Hf4ZrSe8Te2 (P3m1), at 8 GPa; r2SCAN+rVV10; volume: 22.6 Å³/atom
cubic BiO<sub>2</sub>; optB88-vdW; volume: 14.4 Å³/atom [expt.: BiO2 (P21/m): volume = 23.80 Å³/atom (298 K, diffraction)]